DFT results

* MgVPd₁₄ in #123, Ag(Pd) center (site 1 of 5), 1 out of 28: r2SCAN density of electronic states g(E) within roughly 0.4 eV on either side of the Fermi level 1.084 states/eV per atom, spin polarization around the Fermi energy 19.63 %, highest spin magnetic moment among all atomic sites 1.703 Bohr magnetons
* CsKO in #12, (001) surface plane, film thickness 13.5 Å: HISS+SOC calculated band gap 1.8 eV
* Y₂Ir₃GaSi₄ in #21, Pb(Si) center (site 3 of 3), 1 out of 12: PBEsol energy of substitution 1.8 eV
* Ti2InS in R-3m, Br substituting for S, 14.3% Br: PBEsol+DMFT max. long-lived d moment (PM state) 0.287 Bohr magnetons, instantaneous d-shell moment (maximum over sites) 1.713 Bohr magnetons
* CaSc₄Ga₅ in #123, (110) surface plane, film thickness 4.8 Å: r2SCAN-L (remark: doubtful: it includes the strain energy of another functional's geometry) E_surf 1.0 J/m²
* ordered Sn₀.₃₇₅Ge₀.₅₆₂₅Si₀.₀₆₂₅ in #8, neutral v(Ge) center (site 9 of 9), 32 atoms/cell: HSE06 density of electronic states g(E) within roughly 0.4 eV on either side of the Fermi level 0.179 states/eV per atom
* Sb2GeO5 in Cmc21: r2SCAN volume 14 Å3/atom
* In₅NP₃As in #8, (010) surface plane, film thickness 4.0 Å: r2SCAN+D3(BJ) E_vac − E_VBM 5.6 eV
* KTaO₃ in #148: r2SCAN formation energy from the elements -2.9 eV/atom [observed: KTaO3 (perovskite, Pm-3m): formation enthalpy -1408 kJ/mol (powder, calorimetry)]
* CuAg₃Al₄O₈ in #166: MACE-MPA-0 (machine-learned potential) elastic constant C44 34.65 GPa, highest zone-center phonon frequency of the computed cell 665.2 1/cm, excess enthalpy over a mechanical mixture of R3̄m CuAlO₂ and R3̄m AgAlO₂ 14.26 meV atom⁻¹, ν (Hill average) 0.307
* Zr₂CS MAX phase in #194, neutral v(Zr) center, 32 atoms/cell: vdW-DF-C09 (remark: doubtful: the average over energy may be far from the value at the Fermi level itself, and can even change the other way) density of electronic states g(E) within roughly 0.4 eV on either side of the Fermi level 0.266 states/eV per atom
* HfAu₂Zn in #225, (110) surface plane, film thickness 6.9 Å: HSE06 E_vac − E_F 4.1 eV
* Ga₃Al₂N₄P in #8, Ge(Ga) center (next to 4 N), 1 out of 9: r2SCAN lattice parameter along the a axis 5.665 Å, lattice parameter b 3.270 Å, c lattice constant 13.71 Å, ⟨d⟩ from the doped site to its 4 NNs 1.924 Å, volume change per atom 0.592 %
* PdCu2In in P4/mmm, Fe substituting for Cu, 1 in 16: HSE06 density of electronic states g(E) within roughly 0.4 eV on either side of the Fermi level 0.295 states/eV per atom, spin polarization around the Fermi energy -1.40 %, M_tot per cell 3.048 Bohr magnetons, highest spin magnetic moment among all atomic sites 3.455 Bohr magnetons
* BaAlSnH in #156, (112̄0) surface plane, film thickness 9.1 Å: LDA calculated E_g^dir 0.610 eV
* beta-SrCN2 in R-3m, As substituting for N, 1 in 16: r2SCAN energy of substitution 2.8 eV